Computed values

Calculations on orthorhombic ordered In0.5Ga0.5P0.5Sb0.5 (Pmm2) with LDA (remark: without LO-TO splitting) yield a top zone-centre optical mode of 312 cm⁻¹.

Calculations on trigonal PtCo2Si6 (P-3m1) with PET-OMat-S (machine-learned potential) (remark: without LO-TO splitting) yield a top zone-centre optical mode of 379 cm⁻¹.

With PBEsol, we obtain for wurtzite gallium monophosphide (+0.8% uniaxial strain along [11-20]) (remark: without LO-TO splitting) a top zone-centre optical mode of 365 cm⁻¹. Experiment gives unstrained GaP (zinc blende, F-43m) a highest zone-centre phonon of 367 cm⁻¹ (Raman spectroscopy).

Calculations on orthorhombic ordered Mg0.5Hg0.5F2 (Cmmm) (+1.6% biaxial strain in the (100) plane) with PBE (remark: without LO-TO splitting) yield a top zone-centre optical mode of 444 cm⁻¹.